DFT results

H$_3$MgNi$_2$ in I4/mmm | PBE | average volume per atom 8.0 A^3/atom
AsCrCsSb in I4/mmm | r2SCAN+rVV10 | average volume per atom 31.8 A^3/atom
NaO$_3$V in C2/c, spin-unpolarized | r2SCAN | average volume per atom 11.7 A^3/atom [measured: NaO3V (Cc): volume = 13.74 Å³/atom (diffraction)]
B$_2$LaN$_3$ in Cmc2$_1$ | r2SCAN | average volume per atom 12.4 A^3/atom